Hf2SnC MAX phase by revPBE+D3 → G_iso 98.2 GPa, effective isotropic Young modulus Y 242 GPa, orientation-averaged Poisson's ratio 0.234, elastic constant C11 269 GPa, elastic constant C12 67.6 GPa, elastic constant C13 108 GPa [expt.: Young's modulus = 237 GPa]
cubic perovskite KMnF3 (Pm-3m) by r²SCANh → G_iso 32.5 GPa, effective isotropic Young modulus Y 84.8 GPa, orientation-averaged Poisson's ratio 0.306, elastic constant C11 134 GPa, elastic constant C12 42.5 GPa, elastic constant C13 42.5 GPa [expt.: shear modulus = 30.96 GPa (perovskite, single crystal, 298 K, Hill average of single-crystal constants, ultrasonic pulse), Poisson's ratio = 0.294 (cubic perovskite, 298 K, Hill average of single-crystal elastic constants, ultrasonic pulse), C11 = 114.6 GPa (cubic, single crystal, Brillouin scattering), C12 = 39.7 GPa (perovskite, 293 K, sound velocity)]
AlB2-type ScB2 (P6/mmm) by DFT-HSE06 → G_iso 213 GPa, effective isotropic Young modulus Y 472 GPa, orientation-averaged Poisson's ratio 0.109, elastic constant C11 534 GPa, elastic constant C12 48.2 GPa, elastic constant C13 61.2 GPa [expt.: Young's modulus = 480 GPa (experiment quoted from Levchenko et al.)]
ceria (CeO2) (Fm-3m) by rev-vdW-DF2 → G_iso 76.0 GPa, effective isotropic Young modulus Y 200 GPa, orientation-averaged Poisson's ratio 0.316, elastic constant C11 339 GPa, elastic constant C12 102 GPa, elastic constant C13 102 GPa [expt.: shear modulus = 82.7 GPa (cubic fluorite, ceramic, ultrasonic shear sound speed and XRD density), Young's modulus = 249 GPa (fluorite, polycrystal, 298 K), Poisson's ratio = 0.3 (fluorite, 298 K), C11 = 403 GPa (Brillouin scattering), C12 = 105 GPa (fluorite, single crystal, 298 K)]
monoclinic CaSi2O5 by r²SCAN0 → G_iso 82.5 GPa, effective isotropic Young modulus Y 216 GPa, orientation-averaged Poisson's ratio 0.312, elastic constant C11 294 GPa, elastic constant C12 97.2 GPa, elastic constant C13 102 GPa
rock-salt SrSe (Fm-3m) by r²SCANh → G_iso 30.4 GPa, effective isotropic Young modulus Y 74.5 GPa, orientation-averaged Poisson's ratio 0.227, elastic constant C11 105 GPa, elastic constant C12 15.7 GPa, elastic constant C13 15.7 GPa
half-Heusler TiCoSb by DFT-r2SCAN → G_iso 84.9 GPa, effective isotropic Young modulus Y 215 GPa, orientation-averaged Poisson's ratio 0.268, elastic constant C11 289 GPa, elastic constant C12 86.9 GPa, elastic constant C13 86.9 GPa [expt.: Young's modulus = 196 GPa (half-Heusler, polycrystal, spark plasma sintered, PEM)]
cubic perovskite EuTiO3 by optB88-vdW → G_iso 105 GPa, effective isotropic Young modulus Y 265 GPa, orientation-averaged Poisson's ratio 0.263, elastic constant C11 346 GPa, elastic constant C12 106 GPa, elastic constant C13 106 GPa [expt.: Young's modulus = 280 GPa (from the resonant ultrasound elastic moduli of Li et al.), C11 = 307.2 GPa (cubic perovskite, single crystal, 288 K, resonant ultrasound spectroscopy), C12 = 107.1 GPa (at 288 K, by resonant ultrasound spectroscopy, on a single crystal)]
Nb4AlC3 MAX phase by optB86b-vdW → G_iso 150 GPa, effective isotropic Young modulus Y 367 GPa, orientation-averaged Poisson's ratio 0.225, elastic constant C11 432 GPa, elastic constant C12 128 GPa, elastic constant C13 135 GPa [expt.: shear modulus = 127 GPa (413 MAX phase), Young's modulus = 306 GPa (413 MAX phase), Poisson's ratio = 0.2 (413 MAX phase)]
tetragonal LiYF4 by r²SCANh → G_iso 34.4 GPa, effective isotropic Young modulus Y 91.4 GPa, orientation-averaged Poisson's ratio 0.328, elastic constant C11 127 GPa, elastic constant C12 57.5 GPa, elastic constant C13 65.6 GPa [expt.: shear modulus = 32 GPa, Young's modulus = 75 GPa, Poisson's ratio = 0.33 (laser rod material), C11 = 121 GPa (tetragonal, single crystal, 298 K), C12 = 60.9 GPa (single crystal), C13 = 52.6 GPa (single crystal)]
L12 ZrRh3 by r²SCAN+D4 → G_iso 124 GPa, effective isotropic Young modulus Y 316 GPa, orientation-averaged Poisson's ratio 0.277, elastic constant C11 353 GPa, elastic constant C12 177 GPa, elastic constant C13 177 GPa
Be4B (P4/nmm) by DFT-r2SCAN → G_iso 159 GPa, effective isotropic Young modulus Y 346 GPa, orientation-averaged Poisson's ratio 0.0885, elastic constant C11 383 GPa, elastic constant C12 -16.2 GPa, elastic constant C13 51.0 GPa [expt.: shear modulus = 135 GPa (ceramic, contains BeO and BeB2 impurities, some porosity), Poisson's ratio = 0.094 (ceramic, 1.5% voids)]
C15 ZrMo2 by DFT-r2SCAN → G_iso 60.5 GPa, effective isotropic Young modulus Y 164 GPa, orientation-averaged Poisson's ratio 0.360, elastic constant C11 266 GPa, elastic constant C12 161 GPa, elastic constant C13 161 GPa [expt.: shear modulus = 66.1 GPa (C15 Laves, polycrystal, sample with 5% Mo, corrected for porosity, ultrasonic pulse-echo)]
monoclinic ZrO2 by DFT-r2SCAN → G_iso 91.4 GPa, effective isotropic Young modulus Y 236 GPa, elastic constant C11 319 GPa, elastic constant C12 176 GPa, elastic constant C13 87.7 GPa, elastic constant C33 249 GPa [expt.: shear modulus = 96.5 GPa (monoclinic), Young's modulus = 241 GPa (monoclinic)]
rock-salt LiBr (Fm-3m) by vdW-DF-cx → G_iso 19.5 GPa, effective isotropic Young modulus Y 47.7 GPa, orientation-averaged Poisson's ratio 0.222, elastic constant C11 53.8 GPa, elastic constant C12 15.9 GPa, elastic constant C13 15.9 GPa [expt.: shear modulus = 14.7 GPa (rock salt, 300 K, Hill average of single-crystal elastic constants, ultrasonic pulse), Young's modulus = 37.67 GPa (NaCl structure, polycrystal, 298 K, Voigt-Reuss-Hill average of single-crystal constants, from single-crystal elastic constants), Poisson's ratio = 0.256 (298 K, isotropic value quoted from compiled elastic data), C11 = 39.4 GPa (rocksalt), C12 = 18.7 GPa (300 K)]
Pt by BEEF-vdW → G_iso 47.2 GPa, effective isotropic Young modulus Y 132 GPa, orientation-averaged Poisson's ratio 0.399, elastic constant C11 266 GPa, elastic constant C12 193 GPa, elastic constant C13 193 GPa [expt.: shear modulus = 62 GPa, Young's modulus = 172 GPa (fcc), Poisson's ratio = 0.39 (298 K, annealed), C11 = 346.7 GPa (single crystal, 300 K), C12 = 251 GPa (fcc)]
C (Fd-3m) by optB88-vdW → G_iso 516 GPa, effective isotropic Young modulus Y 1107 GPa, orientation-averaged Poisson's ratio 0.0717, elastic constant C11 1050 GPa, elastic constant C12 121 GPa, elastic constant C13 121 GPa [expt.: shear modulus = 535.1 GPa (single crystal, 0 K), Young's modulus = 1141 GPa (diamond), Poisson's ratio = 0.07 (diamond, indenter), C11 = 1077 GPa (diamond, single crystal, 298 K), C12 = 125 GPa (diamond, 300 K)]
monticellite (CaMgSiO4) (Pnma) by rVV10 → G_iso 55.5 GPa, effective isotropic Young modulus Y 142 GPa, orientation-averaged Poisson's ratio 0.276, elastic constant C11 148 GPa, elastic constant C12 76.2 GPa, elastic constant C13 59.5 GPa [expt.: shear modulus = 55.2 GPa (monticellite (olivine), single crystal, 298 K, isotropic average)]
Cd2SiO4 (Fddd) by optB86b-vdW → G_iso 41.2 GPa, effective isotropic Young modulus Y 111 GPa, orientation-averaged Poisson's ratio 0.348, elastic constant C11 183 GPa, elastic constant C12 66.3 GPa, elastic constant C13 130 GPa
Na3Li(SO4)2·6H2O (R3c) by RPBE → G_iso 11.5 GPa, effective isotropic Young modulus Y 29.4 GPa, orientation-averaged Poisson's ratio 0.282, elastic constant C11 38.5 GPa, elastic constant C12 16.7 GPa, elastic constant C13 12.3 GPa
L12-ordered CoPt3 by BEEF-vdW → G_iso 84.6 GPa, effective isotropic Young modulus Y 223 GPa, orientation-averaged Poisson's ratio 0.319, elastic constant C11 285 GPa, elastic constant C12 165 GPa, elastic constant C13 165 GPa [expt.: C11 = 297 GPa (L12 ordered (Cu3Au type), single crystal, 300 K, inelastic neutron scattering)]
Mg3Al2Si3O12 (Ia-3d) by revTPSS → G_iso 88.9 GPa, effective isotropic Young modulus Y 226 GPa, orientation-averaged Poisson's ratio 0.273, elastic constant C11 286 GPa, elastic constant C12 107 GPa, elastic constant C13 107 GPa [expt.: shear modulus = 89.6 GPa (pyrope, 298 K, Voigt-Reuss-Hill average), Poisson's ratio = 0.27 (pyrope, 298 K), C11 = 295 GPa (pyrope, garnet, single crystal, 298 K), C12 = 111 GPa (pyrope, single crystal, 298 K, adiabatic)]
GdAl2 (Fd-3m) by revPBE → G_iso 58.5 GPa, effective isotropic Young modulus Y 138 GPa, orientation-averaged Poisson's ratio 0.182, elastic constant C11 156 GPa, elastic constant C12 30.8 GPa, elastic constant C13 30.8 GPa [expt.: C11 = 161 GPa, C12 = 34.92 GPa (4 K, measured elastic constants)]
orthorhombic Bi2S3 by AM05 → G_iso 14.4 GPa, effective isotropic Young modulus Y 36.7 GPa, orientation-averaged Poisson's ratio 0.271, elastic constant C11 26.5 GPa, elastic constant C12 15.8 GPa, elastic constant C13 12.3 GPa [expt.: Young's modulus = 41.5 GPa]
hcp Y by revPBE+D3 → G_iso 27.6 GPa, effective isotropic Young modulus Y 67.7 GPa, orientation-averaged Poisson's ratio 0.228, elastic constant C11 77.5 GPa, elastic constant C12 23.6 GPa, elastic constant C13 21.6 GPa [expt.: shear modulus = 25.6 GPa (CRC handbook value), Young's modulus = 65 GPa, Poisson's ratio = 0.258 (hcp), C11 = 77.9 GPa (hexagonal, single crystal, 298 K, adiabatic), C12 = 29.3 GPa (hexagonal, single crystal, 75 K), C13 = 21 GPa]
wurtzite InN (P63mc) by LAK → G_iso 63.1 GPa, effective isotropic Young modulus Y 164 GPa, orientation-averaged Poisson's ratio 0.296, elastic constant C11 232 GPa, elastic constant C12 99.6 GPa, elastic constant C13 80.0 GPa [expt.: C12 = 104 GPa (wurtzite, 300 K); InN (P63mc): C11 = 225 GPa (film, grazing-incidence inelastic x-ray scattering), C13 = 108 GPa (film, grazing-incidence inelastic x-ray scattering)]
hashemite (BaCrO4) by revPBE+D3 → G_iso 9.58 GPa, effective isotropic Young modulus Y 26.8 GPa, orientation-averaged Poisson's ratio 0.401, elastic constant C11 76.5 GPa, elastic constant C12 38.6 GPa, elastic constant C13 34.9 GPa
stibnite Sb2S3 (Pnma) by vdW-DF3-opt2 → G_iso 17.6 GPa, effective isotropic Young modulus Y 44.6 GPa, orientation-averaged Poisson's ratio 0.269, elastic constant C11 38.5 GPa, elastic constant C12 18.8 GPa, elastic constant C13 15.9 GPa
NaCl by LAK → G_iso 18.8 GPa, effective isotropic Young modulus Y 47.1 GPa, orientation-averaged Poisson's ratio 0.254, elastic constant C11 70.2 GPa, elastic constant C12 12.9 GPa, elastic constant C13 12.9 GPa [expt.: shear modulus = 15 GPa (cubic, polycrystal, 293 K), Young's modulus = 38 GPa (cubic, 293 K, polycrystal average from single-crystal data), Poisson's ratio = 0.256 (rock salt, 300 K, Hill average from single-crystal constants, ultrasonic pulse), C11 = 49 GPa (rock salt), C12 = 12.4 GPa (single crystal, 298 K, adiabatic)]
Cr (Im-3m) by DFT-HSE06 → G_iso 100 GPa, effective isotropic Young modulus Y 219 GPa, orientation-averaged Poisson's ratio 0.0897, elastic constant C11 225 GPa, elastic constant C12 21.0 GPa, elastic constant C13 21.0 GPa [expt.: shear modulus = 115 GPa (293 K, isotropic aggregate), Young's modulus = 279 GPa (bcc), Poisson's ratio = 0.21 (polycrystal, 295 K), C11 = 339.8 GPa (bcc, 298 K), C12 = 67.8 GPa (single crystal, 293 K)]
scheelite-type PbWO4 by DFT-PBE → G_iso 23.1 GPa, effective isotropic Young modulus Y 62.0 GPa, orientation-averaged Poisson's ratio 0.342, elastic constant C11 99.8 GPa, elastic constant C12 58.2 GPa, elastic constant C13 47.8 GPa
rock-salt EuO by optB86b-vdW → G_iso 67.9 GPa, effective isotropic Young modulus Y 168 GPa, orientation-averaged Poisson's ratio 0.241, elastic constant C11 230 GPa, elastic constant C12 47.4 GPa, elastic constant C13 47.4 GPa [expt.: C11 = 190 GPa (ultrasonic velocity), C12 = 42.5 GPa (single crystal, 78 K, ultrasonic velocities)]